Pb₃O₄ (No. 55) by r²SCAN → median of the energy distribution of optical transitions 5.777 eV
ordered Cd₀.₅Zn₀.₅S₀.₇₅Se₀.₂₅ (No. 160) by HSE06 → length of lattice vector a 4.041 Å, lattice parameter c 39.87 Å, theoretical density 4.689 g/cm^3, avg. NN distance rNN 2.446 Å
Ag₃AuIn₅Sn₃ (No. 8) by SevenNet-0 (machine-learned potential) → G_VRH 6.45 GPa, modulus of elasticity (Hill average) 18.50 GPa, Voigt-Reuss-Hill Poisson ratio ν_VRH 0.434, polycrystalline P-wave velocity 2.668 km s⁻¹, aggregate shear-wave velocity VS 0.908 km s⁻¹, Debye temperature (elastic) 104.2 K
Zr₂Ga₃ (No. 63) by SevenNet-0 (machine-learned potential) → volume 18.8 Å³ per atom [measured: Zr2Ga3 (Fdd2): volume = 17.85 Å³/atom (diffraction)]
Hf2ZrSnS8 (P1), at 1 GPa by HSE06+D3(BJ) → calculated band-gap energy 1.33 eV
Cs₂LiVI₆ (No. 164), [0001] axis strained uniaxially by +2% by vdW-DF2 → volume 42.5 Å³ per atom
ZnGeSb (P-3m1) by HSE06 (remark: doubtful: it includes the strain energy of another functional's geometry) → formation enthalpy 0.06 eV per atom
Cr₂B (No. 140) by HSE06 → volume 9.0 Å³ per atom [measured: volume = 9.67 Å³/atom (diffraction)]
Zr₃Ga₄ (No. 71) by SG4 → formation enthalpy -0.66 eV per atom
BaZnIn (No. 187) by r²SCAN → formation enthalpy -0.40 eV per atom
Mg₃Mn₃Se₂Te₄ (No. 156) by MACE-MPA-0 (machine-learned potential) → lowest optical phonon frequency at Γ (imaginary shown as negative) 20.40 1/cm
MgPb3SnTe5 (R3m), R3m order with 21% unlike pairs by MACE-MPA-0 (machine-learned potential) → formation enthalpy -0.48 eV per atom
Ba2ZnS3 (Pnma) by evGW0@r²SCAN → calculated direct band gap 3.358 eV [measured: band gap = 3.18 eV (powder, optical absorption spectrum)]
CeSF (No. 194) by PET-OMat-S (machine-learned potential) → volume 19.0 Å³ per atom [measured: CeSF (P4/nmm): volume = 18.45 Å³/atom (diffraction)]
ZrTaCoSi₂ (No. 119) by rSCAN → calculated band-gap energy 0.00 eV
Ruddlesden-Popper Sr2TiO4 (I4/mmm) by PBEsol → harmonic mean of the directional hole effective masses 1.437 m0